Task: estimate the MACE-MPA-0 (machine-learned potential) result for TiPd4Al3 [R-3m].
Answer: bulk modulus B0 137 GPa

Q: What does r2SCAN+D3(BJ)-ATM give for Ge_Al in CaCu2AlS4 [I-42m] (1 of 4 replaced)?
A: The near-Fermi-level density of states (DOS, window half-width ≈ 0.4 eV) is 0.330 states/eV per atom.

Q: What does rVV10 give for a sheet of NbCrS5 [P21/m] (1 layer)?
A: The net magnetization is 0.35 μB per atom.

Q: What does r2SCAN+rVV10 give for the (100) surface of TiNb4 [C2/m] (20.2 Å thin film)?
A: The WF is 3.72 eV.

Q: What does vdW-DF-cx give for the (100) surface of Ti5Si [Cmmm] (7.8 Å thin film)?
A: The near-Fermi-level density of states (DOS, window half-width ≈ 0.2 eV) is 1.310 states/eV per atom.

Q: What does HSE06 give for a neutral La vacancy in CaLa2SbN [P4/mmm] (30-atom cell, from the pure elements) (remark: doubtful: it includes the strain energy of another functional's geometry)?
A: The formation enthalpy is 0.27 eV.

Task: estimate the r²SCAN result for the (100) surface of SrCl4 [P-1] (5.1 Å film).
Answer: valence band maximum below the vacuum level 7.88 eV

Q: What does mBEEF give for Ta3Au [P4/mmm]?
A: The near-Fermi-level density of states (DOS, window half-width ≈ 0.2 eV) is 0.832 states/eV per atom and the average band velocity magnitude at EF is 3.961 10⁵ m/s.

Q: What does SevenNet-0 (machine-learned potential) give for O_Ge (next to 3 Ge and 1 Sn) in Sn5Ge3Si4 [P3m1] (1 of 9 replaced)?
A: The substitution energy is -0.63 eV.

Task: estimate the PBEsol result for the (11-20) surface of HfTiAsP [P-3m1] (7.2 Å thin film).
Answer: specific surface energy 1.86 J m⁻²

Task: estimate the PET-OMAD-S (machine-learned potential) result for Ag2Cu3 [I4/mmm].
Answer: cell volume per atom 13.5 Å^3/atom

Task: estimate the HSE06 result for magnesium telluride (MgTe) [Pmmn].
Answer: cell volume per atom 36.3 Å^3/atom
As measured, MgTe (P63mc) has a volume of 33.00 Å³/atom (diffraction).

Q: What does r²SCAN give for the (110) surface of BeZnS2 [I-42d] (7.2 Å thin film)?
A: The E_vac − E_CBM is 2.90 eV.

Task: estimate the r²SCAN result for the (010) surface of Ag4CuIn [Amm2] (4.4 Å thin film).
Answer: WF 4.26 eV

Q: What does optB88-vdW give for neutral Ir_Rh in BaRhIrSn2 [P4/nmm] (calculated in a cell of 30 atoms)?
A: The near-Fermi-level density of states (DOS, window half-width ≈ 0.4 eV) is 0.660 states/eV per atom.

Task: estimate the r²SCAN result for Sb substituting for Se (3-fold site) in ScCuSe2 [P3m1] (1 in 18).
Answer: unit-cell edge length a 3.942 Å, c 6.285 Å, mean dopant-site bond length (CN = 3) 2.489 Å and relative change in volume per atom 1.145 %

Task: estimate the r2SCAN+D3(BJ)+SOC result for Cd substituting for Pd in pyrite-type PdN2 [Pa-3] (6.25% Cd).
Answer: calculated HOMO-LUMO gap 0.000 eV

Q: What does LDA give for Ti3MoC3N [R3m] (remark: doubtful: it includes the strain energy of another functional's geometry)?
A: The enthalpy of formation is -1.05 eV/atom.

Task: estimate the PBEsol result for the (110) surface of BaAuO2 [C2/m] (8.8 Å thin film).
Answer: calculated Eg 0.00 eV

Q: What does r2SCAN+SOC give for neutral Vac_Si in La2Co2Si [R-3m] (calculated in a cell of 35 atoms)?
A: The near-Fermi-level density of states (DOS, window half-width ≈ 0.4 eV) is 0.991 states/eV per atom.

Task: estimate the MACE-MPA-0 (machine-learned potential) result for Pb_Sn in Ag2FeSnSe4 [Pmn2_1] (1 of 4 replaced).
Answer: substitution energy 0.26 eV

Task: estimate the LDA result for the (110) surface of ordered Mg0.5Hg0.5Te [I-42d] (11.4 Å thin film).
Answer: E_vac − E_CBM 4.20 eV

Q: What does HSEsol give for the (100) surface of Hf2Co2In [P4/mbm] (7.1 Å thin film)?
A: The WF is 3.70 eV.

Task: estimate the r²SCAN result for YMn3Al3GaO12 [R-3] (remark: not the ground state).
Answer: hole conductivity effective mass (directional harmonic mean) 3.329 m_0, G_Hill 136.8 GPa, Young's modulus E in the Hill approximation 342.4 GPa, largest on-site spin moment 3.471 Bohr magnetons, ΔE_mix vs. Im-3 YMn3Al4O12 and Im-3 YMn3Ga4O12 2.911 meV atom⁻¹ and Poisson's ratio νH in the Hill approximation 0.251